Computed values

HfN₂V (112̄0) (P6̄m2), 4.4 Å film | GGA-PBE (remark: doubtful: it includes the strain energy of another functional's geometry) | surface energy 2.15 J/m²
scrutinyite-type tin(IV) oxide (010), 11.7 Å film | GGA-PBE | ionization potential 7.24 eV [observed: SnO2 (rutile, P42/mnm): ionisation energy 8.5 eV]
zinc-blende cadmium(II) telluride (110) (F4̄3m), 6.8 Å film | HSE06@PBE | electron affinity 3.39 eV [observed: CdTe (F-43m): electron affinity 4.28 eV (p-type)]
CNNbTi (R3m), neutral V_Nb center, 28-atom cell, from the pure elements | PET-OMat-S (machine-learned potential) | defect formation energy 3.23 eV
AsO₈PSc₂ (I4̄m2), neutral P_As center, 48-atom cell, from the pure elements | r²SCAN | defect formation energy -4.12 eV
Pb3SSeTe (I4mm), (110) surface, 9.3 Å film | LDA | computed band gap 0.62 eV
BaPbLaPO6 (F-43m) | GGA-PBEsol | density 7.529 g/cm³ | mean distance to the nearest neighbour 2.026 Å | lattice constant a 8.136 Å | mean distance from Ba to its 12 nearest neighbours 2.892 Å | mean distance from Pb to its 12 nearest neighbours 2.892 Å
cupric selenide (101̄0) (P6₃/mmc), 13.4 Å film | GGA-PBE | surface energy 0.41 J/m²
zeta′-Au₅Sn, In_Sn center, 1 in 4 | PET-OMat-S (machine-learned potential) | substitution energy -0.23 eV
diamond cubic elemental silicon (001) (Fd3̄m), 5.4 Å film, hydrogen-capped | GGA-PBEsol | ionization potential 5.36 eV
nickel monogermanide, (001)-oriented film, about 12 Å thick, with Al for the outermost Ge | GGA-PBEsol | mean distance to the nearest neighbour 2.320 Å | height between the outermost atoms 9.901 Å | distance from a replaced site to the nearest atom of the rest of the film 2.309 Å
Al₆GaP₇ (Cm), neutral Al_P center (site 7 of 7), 42-atom cell, from the pure elements | GGA-PBE (remark: doubtful: it includes the strain energy of another functional's geometry) | defect formation energy 4.53 eV
Co₃O₆Pd₂Pt (100) (C2/m), 14.7 Å film | r²SCAN | density of states within about 0.2 eV of the Fermi level 0.281 states/eV per atom
Co₄Fe₅Ni (110) (P4/mmm), 5.9 Å film | GGA-PBEsol | work function 4.97 eV
GeMg₂O₆Ti (R3) | GGA-PBE | hole mass (harmonic mean over directions) 1.643 m_e | energy of mixing from MgTiO3 and MgGeO3 in the R-3 structure 25.09 meV/atom | highest zone-centre vibration of the computed cell 680.9 cm⁻¹
In₂Sr, (101̄0)-oriented film, about 9 Å thick, with Hg for the outermost In | GGA-PBEsol | mean distance to the nearest neighbour 3.148 Å | height between the outermost atoms 7.472 Å | distance from a replaced site to the nearest atom of the rest of the film 3.090 Å
stannic fluoride (I4/mmm), two-dimensional crystal, 1 layer | r2SCAN+D3(BJ) | mean distance to the nearest neighbour 1.950 Å | height between the outermost atoms 3.764 Å | lattice constant a 4.103 Å
AlSb (F-43m), (110) surface, 10.9 Å film | PET-OMAD-S (machine-learned potential) | surface energy 0.61 J/m²
ordered AlP₀.₅As₀.₅ (Pmc2₁) | MACE-MPA-0 (machine-learned potential) | volume 22.1 Å³ per atom
GaAl2PAs2 (P3m1), (11-20) surface, 7.9 Å film | PBE+D3(BJ) | electron affinity 4.20 eV
ordered AlSe₀.₅S₀.₅ (P6₃mc), two-dimensional crystal, 3 layers | PBE+D3 | hole mass (harmonic mean over directions) 4.667 m_e
ordered PbHf₀.₅Ti₀.₅O₃ (I4mm) | LDA | volume 12.8 Å³ per atom
AsIn₃P₂ (P3m1), neutral V_In center (next to 3 As and 1 P), 24-atom cell | GGA-PBEsol | computed gap between filled and empty levels 0.000 eV
CdCl2 (R-3m) | PBE+D3(BJ) | lattice constant a 3.864 Å | lattice constant c 17.56 Å | density 4.021 g/cm³ | mean distance to the nearest neighbour 2.657 Å | mean spacing of the layers 5.855 Å [observed: a = 3.846, c = 17.479 Å, density 4.08 g/cm³]